First-principles data

brookite TiO2 / r²SCAN / shear elastic modulus: 90 GPa / Young's modulus: 236 GPa; vs experiment: TiO2 (tetragonal): shear modulus 113 GPa (polycrystal, 293 K), Young's modulus 280 GPa
BaB6 (Pm-3m, cubic), (1 0 0)-oriented surface / r2SCAN+rVV10 / WF: 2.51 eV; vs experiment: work function 3.4 eV ((100) face, 300 K, field-emission retarding potential)
RuCoSc2 (Fm-3m, cubic), (3 3 1)-oriented surface / r²SCAN / γ_surf: 2.01 J/m²
Ta4Ni5O15 (P-3, trigonal) / HSE / largest local moment: 1.72 μB / magnetization: 0.00 T / lowest energy among non-FM spin configurations, referenced to FM: -6 meV per magnetic atom
Ba2Rb2Te3 (I213, cubic) / r2SCAN+rVV10 / average volume per atom: 41.3 Å³/atom
SrTaF7 (P21/m) / r²SCAN / average volume per atom: 13.1 Å³/atom
V4Mn3Fe (Im-3m) / r²SCAN / K0: 96 GPa
Cs2PtGe2 (P-1), compare: mixture / RPBE / V_RPBE: 43.55 Å³/atom / ΔEf (RPBE): -0.265 eV atom⁻¹
NaPO3 (P-1, triclinic) / r²SCAN / shear elastic modulus: 28 GPa / Young's modulus: 70 GPa
SiC (P-3m1, trigonal) / r²SCAN / hydrogenic donor binding energy: 62.1 meV / orbit radius of a donor electron in the hydrogenic model: 11.8 Å / total (electronic + ionic) dielectric constant ε0 for screening of a point charge: 9.6
Ta4C3N (Pm-3m, cubic) / GGA-PBEsol / magnetic moment: 0.00 μB/atom
SnCa3O3Te (Pmn21, orthorhombic), (0 1 0)-oriented surface / r²SCAN / γ_surf: 0.11 J/m²
Nb2BiO6 (C2/c, monoclinic) / r²SCAN / average volume per atom: 13.0 Å³/atom
Al2GeO4 (Ama2, orthorhombic) / r²SCAN / magnetic moment: 0.00 μB/atom
Al4Ga2O9 (P3c1, trigonal) / HSE / theoretical bandgap: 6.54 eV
RuNiTa2 (Cmcm, orthorhombic) / r²SCAN (remark: the magnetic order is undecided) / largest local moment: 0.13 μB / magnetization: 0.04 T / magnitude of the spin polarisation of the Fermi-level density of states: 22 % / lowest energy among non-FM spin configurations, referenced to FM: 1 meV per magnetic atom
As2Se3 (P21/c, monoclinic) / r2SCAN+D4 / average volume per atom: 28.6 Å³/atom; vs experiment: As2Se3 (C2/m): volume 23.13 Å³/atom (diffraction)
Hf5ThN8 (P4332, cubic) / r²SCAN / heat of formation: -1.77 eV atom⁻¹
InCo2CuS4 (I-42m, tetragonal) / HSE / theoretical bandgap: 2.63 eV
Cu2SbTe2 (R-3m, rhombohedral) / r²SCAN / theoretical bandgap: 0.00 eV
PrOs2B2 (Fddd) / r²SCAN / average volume per atom: 15.2 Å³/atom
Ni2GeO4 (Fd-3m, cubic), (1 0 0)-oriented surface / r2SCAN+U+rVV10 (remark: about 0.9 eV less on a face of like energy) / semilocal ionisation potential IP = E_vac − EV: 7.52 eV / electron affinity (semilocal DFT): 4.71 eV
Ni21B20 (C2/m, monoclinic), (0 0 1)-oriented surface, nonmagnetic calculation / r²SCAN / γ_surf: 1.37 J/m²
MgCu2I4 (I-42m, tetragonal) / r2SCAN+rVV10 / magnetic moment: 0.00 μB/atom